Simulation summary

Experimentally, the (0001) surface of Zn (P63/mmc) has a surface energy of 0.575 J/m² (hcp, single crystal, (0001) face, cleavage).
Task: estimate the PBE+D3(BJ) result for the (0001) surface of hcp Zn [P63/mmc] (7.4 Å film).
Answer: γ_surf 0.8 J/m2

Task: estimate the GGA-PBE result for Zn7Hg2S3Te6 [Cm] (remark: doubtful: the gap is so narrow that the bands may be crossed or inverted).
Answer: calculated band gap E_g 0.1 eV

Q: What does PET-OMat-S (machine-learned potential) give for a 2D sheet of TiMoS4 [Pm, No. 6] (layer count 1) (remark: doubtful: it includes the strain energy of another functional's geometry)?
A: The E_f is -1.0 eV atom⁻¹.

Task: estimate the GGA-PBE result for a (10-10) slab of Ti2InN3 [P-3m1, No. 164] (8.0 Å thick film).
Answer: electronic DOS in a window of about ±0.2 eV centered on the Fermi energy 0.291 states/eV per atom

Q: What does PBEsol+D3(BJ) give for a sheet of SbBr3 [C2/m] (1 layer)?
A: The E_vac − E_VBM is 6.7 eV.

Experimentally, ZnAl2Se4 (I-4) has a band gap of 3.52 eV (13 K, optical energy gap).
Task: estimate the LDA result for ZnAl2Se4 [I-4].
Answer: calculated band gap E_g 2.2 eV

Task: estimate the HSE06@PBE result for a (11-20) slab of ordered Hg0.5Mg0.5Te [R3m, No. 160] (6.9 Å thick film).
Answer: calculated smallest direct gap 1.980 eV

In experiments on LaAgSb2 (P4/nmm), a = 4.39, c = 10.84 Å (tetragonal high-temperature phase).
Q: What does GGA-PBEsol give for LaAgSb2 [P4/nmm, No. 129]?
A: The unit-cell edge length a is 4.374 Å and the unit-cell parameter c is 10.68 Å.